Calculations on monoclinic In3GaTe2SeS [Cm, no. 8] with LDA (remark: doubtful: it includes the strain energy of another functional's geometry) yield an energy of mixing ΔE_mix (reference states: In4Te2SeS and Ga4Te2SeS, both in space group Cm) of -3.050 meV/atom.
With GLLB-SC, we obtain for an isolated sheet of trigonal Ga2SeS [P3m1, no. 156] (2L) a calculated VBM–CBM gap of 2.79 eV.
Experiment gives CdS (P63mc) an ionisation energy of 7.26 eV (photoemission). With HSE06@PBE, we obtain for a hexagonal CdS(11-20) slab (t_film = 6.2 Å) a valence band maximum below the vacuum level of 6.74 eV.
With PBE, we obtain for the (110) surface of chalcopyrite AgInSe2 [I-42d] (4.4 Å film) a valence band maximum below the vacuum level of 5.85 eV.
Calculations on an orthorhombic HfTiO4(100) slab [Pmma, no. 51] (t_film = 5.8 Å) with r2SCAN yield a mean nearest-neighbour distance of 1.908 angstrom, a separation of the film's two opposite outermost atomic planes of 4.760 angstrom and a minimum atomic pair distance r_min of 1.758 angstrom.
Calculations on a substitutional Ti impurity at the Sb site in a sheet of BiSbTe3 (sublattice concentration 1/4) with BLYP (remark: doubtful: it includes the strain energy of another functional's geometry) yield a substitution energy of -1.05 eV.
Calculations on a substitutional Te impurity at the I site (site 2 of 2) in beta-BiI (sublattice concentration 1/12) with rVV10 (remark: doubtful) yield a net spin magnetisation per cell of 0.500 μ_B and a largest local magnetic moment (spin contribution) of 0.153 μ_B.
Calculations on a substitutional Be impurity at the Ga site (site 4 of 7) in triclinic Ga7As3PSb3 [P1, no. 1] (sublattice concentration 1/14) with PET-OMat-S (machine-learned potential) yield a substitution energy of 0.38 eV.